DFT results

Al₂CO (aluminium monoxycarbide) [Ima2]
functional: DFT-PBE
a: 6.374 Å
unit-cell edge length b: 6.315 Å
lattice constant c: 9.225 Å

ordered W₀.₂₅Mo₀.₇₅S₂ [Pmm2], Sb_S (site 1 of 4), 1 of 16 replaced
functional: r²SCAN+D3(BJ)
a: 3.178 Å
unit-cell edge length b: 12.58 Å
lattice constant c: 5.514 Å
⟨dNN⟩ (dopant site, 3-fold coordination): 2.770 Å
per-atom volume change ΔV/V0: 2.729 %

PdTe₂ (palladium ditelluride) [Pa3̄]
functional: DFT-PBE
a: 6.686 Å
density: 8.037 g/cm3
mean nearest-neighbour distance: 2.765 Å
mean interatomic distance between tellurium and its 4 nearest neighbouring atoms: 2.819 Å
measured: PdTe2 (CdI2 type, P-3m1): density 8.29 g/cm³ (polycrystal)

Ga2AlP3 [Imm2]
functional: DFT-PBE
a: 3.897 Å
unit-cell edge length b: 11.68 Å
lattice constant c: 5.503 Å
density: 3.437 g/cm3
mean nearest-neighbour distance: 2.382 Å
smallest interatomic separation: 2.381 Å

half-Heusler ScNiSb [F-43m], Co substituting for Ni, 1 in 8
functional: DFT-PBE
a: 6.119 Å
⟨dNN⟩ (dopant site, 8-fold coordination): 2.626 Å
per-atom volume change ΔV/V0: -0.018 %

Al1 In1 P1 Sb1 [R3m], S_Sb, 1 of 7 replaced
functional: DFT-PBEsol
a: 4.165 Å
lattice constant c: 20.99 Å
⟨dNN⟩ (dopant site, 4-fold coordination): 2.545 Å
per-atom volume change ΔV/V0: -2.556 %

Mo1 S4 Ta1 [P6̄m2]
functional: PBE+D3(BJ)
a: 3.226 Å
lattice constant c: 11.99 Å

Ag4Al [R-3m], In substituting for Ag (next to 9 Ag and 3 Al), 6.25% In
functional: DFT-r2SCAN
a: 2.915 Å
lattice constant c: 35.13 Å
⟨dNN⟩ (dopant site, 12-fold coordination): 2.927 Å
per-atom volume change ΔV/V0: 1.873 %

C6 Ge1 Si5 [P3m1]
functional: DFT-PBEsol
a: 3.109 Å
lattice constant c: 15.27 Å

TaNbC2 [P-6m2]
functional: DFT-PBEsol
a: 3.026 Å
lattice constant c: 5.721 Å
density: 10.91 g/cm3
mean nearest-neighbour distance: 2.256 Å
smallest interatomic separation: 2.254 Å

CuInF4 [C2/m]
functional: DFT-PBEsol
a: 6.907 Å
unit-cell edge length b: 7.325 Å
lattice constant c: 3.348 Å
density: 5.014 g/cm3
mean nearest-neighbour distance: 2.026 Å
conventional-cell β: 95.89 deg

Al3 As1 P2 [P3m1]
functional: DFT-PBE
a: 3.946 Å
lattice constant c: 9.667 Å

B20 manganese silicide, Zn_Si, Zn doping level: 6.25%
functional: DFT-PBEsol
a: 4.486 Å
⟨dNN⟩ (dopant site, 13-fold coordination): 2.593 Å
per-atom volume change ΔV/V0: 0.960 %

Bi1 Sb1 Te3 [R3m]
functional: PBE+D3(BJ)
a: 4.330 Å
lattice constant c: 30.07 Å
density: 7.280 g/cm3
mean nearest-neighbour distance: 3.063 Å
mean interlayer distance: 10.02 Å

Mg4ZnO5, (100) film, about 13 Å thick ({211} on the underlying cubic axes)
functional: DFT-PBEsol
a: 2.990 Å
unit-cell edge length b: 7.314 Å
mean nearest-neighbour distance: 2.000 Å
separation of the outermost nuclei along the surface normal: 11.94 Å

O4 Sb1 Sc1 [Cmmm], Y_Sc, 1 of 4 replaced
functional: DFT-PBE
a: 6.721 Å
unit-cell edge length b: 7.060 Å
lattice constant c: 3.193 Å
⟨dNN⟩ (dopant site, 6-fold coordination): 2.222 Å
per-atom volume change ΔV/V0: 2.922 %

Cs2Se [Pnma]
functional: DFT-r2SCAN
a: 8.919 Å
unit-cell edge length b: 5.559 Å
lattice constant c: 10.88 Å

Mo1 S2 Se2 W1 [Pm]
functional: r²SCAN+D3(BJ)
a: 6.630 Å
unit-cell edge length b: 3.236 Å
lattice constant c: 11.20 Å
density: 7.243 g/cm3
mean nearest-neighbour distance: 2.443 Å
conventional-cell β: 106.8 deg

beta-trisilicon tetranitride [P6₃/m], S_N (site 1 of 2), 1 of 16 replaced
functional: DFT-PBE
a: 7.773 Å
lattice constant c: 2.982 Å
⟨dNN⟩ (dopant site, 3-fold coordination): 2.140 Å
per-atom volume change ΔV/V0: 4.952 %

As2 K2 Ni1 [C2/c], Cu_Ni, 1 of 6 replaced
functional: DFT-PBE
a: 6.629 Å
unit-cell edge length b: 14.28 Å
lattice constant c: 5.749 Å
⟨dNN⟩ (dopant site, 4-fold coordination): 2.488 Å
per-atom volume change ΔV/V0: 0.434 %

H2Al2SO3, sheet
functional: DFT-PBEsol
a: 3.067 Å
unit-cell edge length b: 3.631 Å
separation of the outermost nuclei along the surface normal: 5.653 Å

R8 germanium [R3̄], Sn_Ge (site 1 of 2), Sn doping level: 6.25%
functional: DFT-PBEsol
a: 9.970 Å
lattice constant c: 5.900 Å
⟨dNN⟩ (dopant site, 4-fold coordination): 2.656 Å
per-atom volume change ΔV/V0: 2.837 %

Hf1 Nb1 O4 [P4̄m2]
functional: DFT-PBE
a: 3.582 Å
lattice constant c: 5.153 Å

BeBr2 [Ibam]
functional: r²SCAN+D3(BJ)
a: 5.512 Å
unit-cell edge length b: 10.40 Å
lattice constant c: 5.527 Å
density: 3.540 g/cm3
mean nearest-neighbour distance: 2.189 Å
mean interatomic distance between bromine and its 2 nearest neighbouring atoms: 2.189 Å
measured: a = 5.569, b = 10.405, c = 5.543 Å (diffraction, on the paper's own axes), density 3.465 g/cm³ (orthorhombic, 298 K)